Computed values

triclinic LiSi₂BO₆ [P1, triclinic]; the Bethe-Salpeter equation (on r2SCAN's bands); S_1 exciton binding energy (BSE): 0.852 eV; singlet–triplet exchange splitting of the lowest exciton: 77.2 meV
orthorhombic RuNbI₆ [F222, orthorhombic]; r2SCAN+rVV10 (remark: the magnetic order is undecided); net magnetization: 0.17 Bohr magnetons per atom
Mn2VO4 [Imma]; r2SCAN+U; computed bandgap: 0.50 eV
monoclinic LuHfHO₃ [Pc, monoclinic]; r²SCAN; volume per atom: 12.0 Å³ per atom
rhombohedral Ac₂MgVO₆ [R3̄, rhombohedral]; r2SCAN+U; volume per atom: 12.5 Å³ per atom
orthorhombic K₂Zn₃SiAs₄ [C222, orthorhombic]; r2SCAN+rVV10; heat of formation: -0.44 eV/atom
orthorhombic diindium tritelluride [Imm2, orthorhombic]; r²SCAN; volumetric mass density: 5.45 g cm⁻³; crystal binding energy relative to isolated atoms: 2.77 eV/atom; vs experiment: In2Te3 (F-43m): density = 5.8 g/cm³, cohesive energy = 2.72 eV per atom (heats of formation)
AgBiTe2 [P3221]; HSEsol; net magnetization: 0.00 Bohr magnetons per atom
LiMn(CO3)2 [P2/c]; r2SCAN+U; volume per atom: 9.3 Å³ per atom
TiNbMo [P-3m1]; r²SCAN; net magnetization: 0.16 Bohr magnetons per atom
hexagonal Na₂Zn₆O₇ [P6̄, hexagonal]; HSE; computed bandgap: 2.69 eV
Ni3C14Te6 [P-3]; r2SCAN+rVV10; volume per atom: 15.8 Å³ per atom
monoclinic La₃AcN₂Te₃ [Cm, monoclinic]; r2SCANh; heat of formation: -1.89 eV/atom
tetragonal RbRa₂Br₅ [I4/mcm, tetragonal]; r2SCAN+rVV10; heat of formation: -2.33 eV/atom
monoclinic Cs₂Hg₃I₈ [Cm, monoclinic]; r2SCAN+rVV10; net magnetization: 0.00 Bohr magnetons per atom
LiScS2 [P2/m]; r²SCAN; heat of formation: -2.01 eV/atom
monoclinic LuMg₃ [C2/m, monoclinic], non-spin-polarized; r²SCAN; heat of formation: -0.02 eV/atom
rhombohedral LiBi₂OsO₆ [R3, rhombohedral]; r²SCAN; volumetric mass density: 9.27 g cm⁻³; signed distance to the hull of all other phases (positive above): 27 meV/atom; crystal binding energy relative to isolated atoms: 4.51 eV/atom
tetragonal BaAuSnGe₂ [I4mm, tetragonal]; r²SCAN; volumetric mass density: 8.01 g cm⁻³; signed distance to the hull of all other phases (positive above): 35 meV/atom; crystal binding energy relative to isolated atoms: 3.78 eV/atom; density of states at the Fermi energy: 0.24 per eV per atom
delafossite AgTaN₂; r²SCAN; net magnetization: 0.00 Bohr magnetons per atom
rock-salt cobalt monoxide [Fm3̄m, cubic], start: HSE06; DFT (HSE06); HSE06 generalized Kohn–Sham gap underlying the G₀W₀ calculation: 3.49 eV
cubic CaFe₃C [Pm3̄m, cubic]; r²SCAN; maximum atomic magnetic moment μ_max: 2.34 μB; net magnetization: 0.00 T; abs((N_↑ − N_↓)/(N_↑ + N_↓)) at E_F: 0.0 %; min(E_non-FM) − E_FM: -23.2 meV per magnetic atom
white tin (elemental tin); r²SCAN; computed bandgap: 0.00 eV; vs experiment: band gap = 0 eV (a metal, no gap)
Sc2NiSn6 [Cmmm]; r²SCAN; heat of formation: -0.36 eV/atom
monoclinic bismuth zinc titanate [Cm, monoclinic]; PBE-1/2; PBE-1/2 lowest direct band gap minus fundamental band gap: 0.41 eV
monoclinic Sr₂YWO₆ [P2₁/c, monoclinic]; r²SCAN; volume per atom: 13.9 Å³ per atom
rhombohedral molybdenum(III) chloride [R3̄, rhombohedral]; r2SCAN+rVV10; net magnetization: 0.00 Bohr magnetons per atom
orthorhombic MnFe₃B₂ [Fmm2, orthorhombic]; r²SCAN; volumetric mass density: 7.23 g cm⁻³; signed distance to the hull of all other phases (positive above): 40 meV/atom; crystal binding energy relative to isolated atoms: 5.17 eV/atom; density of states at the Fermi energy: 0.51 per eV per atom
monoclinic Ca₂MnTeO₆ [P2₁/c, monoclinic]; r2SCAN+U; net magnetization: 0.00 Bohr magnetons per atom
natrochalcite-type NaCo₂Mo₂O₁₀H₃; r2SCAN+U; net magnetization: 0.00 Bohr magnetons per atom
RbFeGaAs2 [I-4m2]; r²SCAN; volumetric mass density: 4.97 g cm⁻³; signed distance to the hull of all other phases (positive above): 94 meV/atom; crystal binding energy relative to isolated atoms: 3.16 eV/atom; density of states at the Fermi energy: 0.19 per eV per atom
tetragonal NaLi₃Cl₄ [I4̄2m, tetragonal]; r2SCANh; net magnetization: 0.00 Bohr magnetons per atom